formula & space group & case & method & remark & result & observed \\
\hline
GaAs & P4/mmm & - & DFT-PBE & - & Hill-averaged shear modulus G$_H$ 14.79 GPa; VRH Young's modulus 40.64 GPa; elastic stiffness coefficient c$_{11}$ 143.4 GPa; elastic stiffness coefficient c$_{12}$ 14.62 GPa; elastic stiffness coefficient c$_{13}$ 30.80 GPa; elastic stiffness coefficient c$_{33}$ 65.97 GPa & GaAs (F-43m): shear modulus 46.6 GPa, Young's modulus 119 GPa (single crystal) \\
γ-Ge$_3$N$_4$ & No. 227 & - & DFT-PBE & - & Hill-averaged shear modulus G$_H$ 157.7 GPa; VRH Young's modulus 379.3 GPa; elastic stiffness coefficient c$_{11}$ 347.0 GPa; elastic stiffness coefficient c$_{12}$ 145.1 GPa; elastic stiffness coefficient c$_{44}$ 212.7 GPa & shear modulus 188 GPa (laser ultrasonics) \\
kyanite (Al2SiO5) & P-1 & - & PET-MAD-S 1.6+D3(BJ) (machine-learned potential) & - & Hill-averaged shear modulus G$_H$ 131.6 GPa; VRH Young's modulus 318.6 GPa & shear modulus 96.6 GPa (kyanite, 298 K); Al2SiO5 (sillimanite, Pnma): Young's modulus 235.9 GPa \\
PbV3O8 & Cmmm & - & MACE-MPA-0 (machine-learned potential) & - & Hill-averaged shear modulus G$_H$ 81.79 GPa; VRH Young's modulus 214.6 GPa & - \\
ordered Bi$_2$S$_{1.5}$Te$_{1.5}$ & No. 10 & - & MACE-MPA-0+D3(BJ) (machine-learned potential) & - & Hill-averaged shear modulus G$_H$ 16.72 GPa; VRH Young's modulus 43.70 GPa & - \\
Zr$_2$NiCo$_3$ & No. 166 & - & MACE-MPA-0 (machine-learned potential) & - & Hill-averaged shear modulus G$_H$ 57.55 GPa; VRH Young's modulus 155.5 GPa; elastic stiffness coefficient c$_{11}$ 260.4 GPa; elastic stiffness coefficient c$_{12}$ 143.6 GPa; elastic stiffness coefficient c$_{13}$ 124.0 GPa; elastic stiffness coefficient c$_{33}$ 259.2 GPa & - \\
LaLuAl$_2$O$_6$ & No. 123 & - & SevenNet-0 (machine-learned potential) & - & Hill-averaged shear modulus G$_H$ 108.8 GPa; VRH Young's modulus 275.8 GPa; elastic stiffness coefficient c$_{11}$ 333.2 GPa; elastic stiffness coefficient c$_{12}$ 135.8 GPa; elastic stiffness coefficient c$_{13}$ 124.3 GPa; elastic stiffness coefficient c$_{33}$ 347.5 GPa & - \\
CsKCl2 & R-3m & at 2 GPa & DFT-PBEsol & - & Hill-averaged shear modulus G$_H$ 9.23 GPa; VRH Young's modulus 24.75 GPa; elastic stiffness coefficient c$_{11}$ 36.93 GPa; elastic stiffness coefficient c$_{12}$ 15.28 GPa; elastic stiffness coefficient c$_{13}$ 23.75 GPa & - \\
GaSb-I & - & - & DFT (r2SCAN) & - & Hill-averaged shear modulus G$_H$ 35.31 GPa; VRH Young's modulus 86.94 GPa; elastic stiffness coefficient c$_{11}$ 86.89 GPa; elastic stiffness coefficient c$_{12}$ 37.38 GPa; elastic stiffness coefficient c$_{44}$ 44.79 GPa & shear modulus 34.2 GPa (isotropic average of measured elastic constants), Young's modulus 76 GPa (sphalerite), C11 88.5 GPa (single crystal, 298 K, adiabatic), C12 40.4 GPa (cubic, 298 K), C44 43.3 GPa (zincblende, single crystal) \\
TlCl & No. 225 & - & DFT-PBE & - & Hill-averaged shear modulus G$_H$ 7.03 GPa; VRH Young's modulus 18.74 GPa; elastic stiffness coefficient c$_{11}$ 37.91 GPa; elastic stiffness coefficient c$_{12}$ 9.18 GPa; elastic stiffness coefficient c$_{44}$ 4.16 GPa & TlCl (Pm-3m): shear modulus 9.3 GPa, Young's modulus 24 GPa \\
MgCd$_3$S$_3$Se & No. 160 & - & PET-OMat-S (machine-learned potential) & - & Hill-averaged shear modulus G$_H$ 17.37 GPa; VRH Young's modulus 46.78 GPa; elastic stiffness coefficient c$_{11}$ 76.49 GPa; elastic stiffness coefficient c$_{12}$ 41.28 GPa; elastic stiffness coefficient c$_{13}$ 34.49 GPa; elastic stiffness coefficient c$_{33}$ 83.05 GPa & - \\
Cd5Be3Te8 & Cm & - & PET-OMAD-S (machine-learned potential) & - & Hill-averaged shear modulus G$_H$ 18.71 GPa; VRH Young's modulus 49.26 GPa; Hill-averaged Poisson ratio 0.316; speed of sound (longitudinal, polycrystalline) 3.484 km s⁻¹; polycrystalline transverse sound velocity 1.807 km s⁻¹; θ$_D$ from the mean sound velocity 195.6 K & - \\
zincblende Si$_{0.5}$Ge$_{0.5}$ & - & - & optB88-vdW & - & Hill-averaged shear modulus G$_H$ 56.15 GPa; VRH Young's modulus 133.4 GPa; energy per atom referenced to the Pmm2 structure 4.74 meV atom⁻¹ & - \\
Cr2SbBi & P-6m2 & - & PET-OMat-S (machine-learned potential) & - & Hill-averaged shear modulus G$_H$ 36.79 GPa; VRH Young's modulus 93.59 GPa; elastic stiffness coefficient c$_{11}$ 104.3 GPa; elastic stiffness coefficient c$_{12}$ 50.28 GPa; elastic stiffness coefficient c$_{13}$ 53.98 GPa; elastic stiffness coefficient c$_{33}$ 91.59 GPa & - \\
cubic perovskite TlGeI$_3$ & - & - & DFT-PBEsol & - & Hill-averaged shear modulus G$_H$ 12.28 GPa; VRH Young's modulus 31.33 GPa; elastic stiffness coefficient c$_{11}$ 55.38 GPa; elastic stiffness coefficient c$_{12}$ 7.31 GPa; elastic stiffness coefficient c$_{44}$ 7.55 GPa; Hill-averaged Poisson ratio 0.276 & - \\
Hf$_3$Si$_3$N$_8$ & No. 5 & - & MACE-MPA-0 (machine-learned potential) & - & Hill-averaged shear modulus G$_H$ 55.85 GPa; VRH Young's modulus 150.7 GPa; Hill-averaged Poisson ratio 0.349; speed of sound (longitudinal, polycrystalline) 5.729 km s⁻¹; polycrystalline transverse sound velocity 2.756 km s⁻¹; θ$_D$ from the mean sound velocity 405.1 K & - \\
ordered Ga$_{0.5}$Al$_{0.5}$Bi & No. 156 & - & DFT-PBE & doubtful & Hill-averaged shear modulus G$_H$ 19.47 GPa; VRH Young's modulus 49.69 GPa; elastic stiffness coefficient c$_{11}$ 64.15 GPa; elastic stiffness coefficient c$_{12}$ 23.24 GPa; elastic stiffness coefficient c$_{13}$ 21.30 GPa; elastic stiffness coefficient c$_{33}$ 73.15 GPa & - \\
Fe6Co & C2/m & - & EAM (force field) & - & Hill-averaged shear modulus G$_H$ 77.65 GPa; VRH Young's modulus 203.0 GPa; Hill-averaged Poisson ratio 0.307; speed of sound (longitudinal, polycrystalline) 5.894 km s⁻¹; polycrystalline transverse sound velocity 3.109 km s⁻¹; θ$_D$ from the mean sound velocity 456.7 K & - \\
Pb$_5$C$_4$Ge & No. 156 & - & PET-OMAD-S (machine-learned potential) & - & Hill-averaged shear modulus G$_H$ 24.80 GPa; VRH Young's modulus 66.79 GPa; elastic stiffness coefficient c$_{11}$ 113.8 GPa; elastic stiffness coefficient c$_{12}$ 54.65 GPa; elastic stiffness coefficient c$_{13}$ 51.37 GPa; elastic stiffness coefficient c$_{33}$ 110.4 GPa & - \\
RhAg4 & I4/m & - & SevenNet-0 (machine-learned potential) & - & Hill-averaged shear modulus G$_H$ 21.82 GPa; VRH Young's modulus 61.15 GPa; elastic stiffness coefficient c$_{11}$ 129.3 GPa; elastic stiffness coefficient c$_{12}$ 86.24 GPa; elastic stiffness coefficient c$_{13}$ 95.66 GPa; elastic stiffness coefficient c$_{33}$ 114.1 GPa & - \\
InGaPAs & No. 24 & - & DFT (r2SCAN) & - & Hill-averaged shear modulus G$_H$ 40.45 GPa; VRH Young's modulus 101.9 GPa; Hill-averaged Poisson ratio 0.259; empirically predicted hardness H$_V$ 6.109 GPa; speed of sound (longitudinal, polycrystalline) 4.989 km s⁻¹ & - \\
Cd$_2$MgS$_2$Se & No. 156 & - & DFT-PBE & - & Hill-averaged shear modulus G$_H$ 17.06 GPa; VRH Young's modulus 46.01 GPa; elastic stiffness coefficient c$_{11}$ 78.74 GPa; elastic stiffness coefficient c$_{12}$ 38.99 GPa; elastic stiffness coefficient c$_{13}$ 33.98 GPa & - \\
ordered Ba$_{0.5}$Ca$_{0.5}$Al$_4$ & No. 65 & - & MACE-MPA-0 (machine-learned potential) & - & Hill-averaged shear modulus G$_H$ 26.55 GPa; VRH Young's modulus 68.49 GPa & - \\
Ga$_3$Al$_2$P$_3$As$_2$ & No. 160 & - & PET-OMAD-S+D3(BJ) (machine-learned potential) & - & Hill-averaged shear modulus G$_H$ 40.63 GPa; VRH Young's modulus 104.1 GPa; Hill-averaged Poisson ratio 0.281; empirically predicted hardness H$_V$ 6.135 GPa; speed of sound (longitudinal, polycrystalline) 5.724 km s⁻¹; polycrystalline transverse sound velocity 3.160 km s⁻¹ & - \\
ordered In$_{0.8}$Ga$_{0.2}$N & No. 166 & - & MACE-MPA-0 (machine-learned potential) & - & Hill-averaged shear modulus G$_H$ 87.66 GPa; VRH Young's modulus 225.7 GPa; elastic stiffness coefficient c$_{11}$ 299.5 GPa; elastic stiffness coefficient c$_{12}$ 133.0 GPa; elastic stiffness coefficient c$_{13}$ 99.55 GPa; elastic stiffness coefficient c$_{33}$ 330.8 GPa & - \\
bcc Fe & Im-3m & - & LAK & doubtful & Hill-averaged shear modulus G$_H$ 66.66 GPa; VRH Young's modulus 174.5 GPa; elastic stiffness coefficient c$_{11}$ 197.1 GPa; elastic stiffness coefficient c$_{12}$ 130.0 GPa; elastic stiffness coefficient c$_{44}$ 105.2 GPa; Hill-averaged Poisson ratio 0.309 & shear modulus 81.6 GPa (bcc), Young's modulus 210 GPa (99% Fe), C11 234 GPa (single crystal, 300 K), C12 141 GPa (α, single crystal), C44 118 GPa (single crystal, 300 K), Poisson's ratio 0.28 (α, 293 K) \\
CdMg$_3$S$_2$Se$_2$ & No. 156 & - & PET-OMAD-S (machine-learned potential) & - & Hill-averaged shear modulus G$_H$ 13.94 GPa; VRH Young's modulus 38.29 GPa; elastic stiffness coefficient c$_{11}$ 70.84 GPa; elastic stiffness coefficient c$_{12}$ 44.32 GPa; elastic stiffness coefficient c$_{13}$ 37.68 GPa; elastic stiffness coefficient c$_{33}$ 73.72 GPa & - \\
wurtzite MgS & No. 186 & - & DFT-PBE & - & Hill-averaged shear modulus G$_H$ 19.56 GPa; VRH Young's modulus 52.54 GPa; elastic stiffness coefficient c$_{11}$ 84.67 GPa; elastic stiffness coefficient c$_{12}$ 46.39 GPa; elastic stiffness coefficient c$_{13}$ 39.89 GPa & - \\
Ag$_2$Te & No. 64 & - & SevenNet-0 (machine-learned potential) & - & Hill-averaged shear modulus G$_H$ 8.02 GPa; VRH Young's modulus 22.90 GPa; energy per atom referenced to the P21/c structure 28.60 meV atom⁻¹; Hill-averaged Poisson ratio 0.427; speed of sound (longitudinal, polycrystalline) 2.845 km s⁻¹; polycrystalline transverse sound velocity 1.017 km s⁻¹ & - \\
4H-SiC & P63mc & started as P63mc & PBEsol+D3(BJ) & - & Hill-averaged shear modulus G$_H$ 186.9 GPa; VRH Young's modulus 439.1 GPa; elastic stiffness coefficient c$_{11}$ 501.0 GPa; elastic stiffness coefficient c$_{12}$ 117.5 GPa; elastic stiffness coefficient c$_{13}$ 57.53 GPa & Young's modulus 480 GPa (4H, single crystal, 298 K, p-type layer, doubly-clamped beams, resonant beam frequency), C11 502 GPa (hexagonal (4H, 6H), single crystal, one value given for both 4H and 6H), C12 95 GPa (hexagonal (4H, 6H), single crystal, one value given for both 4H and 6H), C13 52 GPa (4H, 300 K); SiC (α, P63mc): shear modulus 171 GPa \\
GeSSe & No. 5 & C2 order & PET-MAD-S 1.6 (machine-learned potential) & - & Hill-averaged shear modulus G$_H$ 15.26 GPa; VRH Young's modulus 37.49 GPa; highest zone-center phonon frequency of the computed cell 384.7 cm⁻¹; relative energy E$_{rel}$ (reference: I212121 ordering) 1.112 meV atom⁻¹ & - \\
CoPdNi$_2$ & No. 119 & - & PET-OMat-S (machine-learned potential) & - & Hill-averaged shear modulus G$_H$ 80.44 GPa; VRH Young's modulus 208.8 GPa; elastic stiffness coefficient c$_{11}$ 235.5 GPa; elastic stiffness coefficient c$_{12}$ 143.2 GPa; elastic stiffness coefficient c$_{13}$ 136.4 GPa; elastic stiffness coefficient c$_{33}$ 245.0 GPa & - \\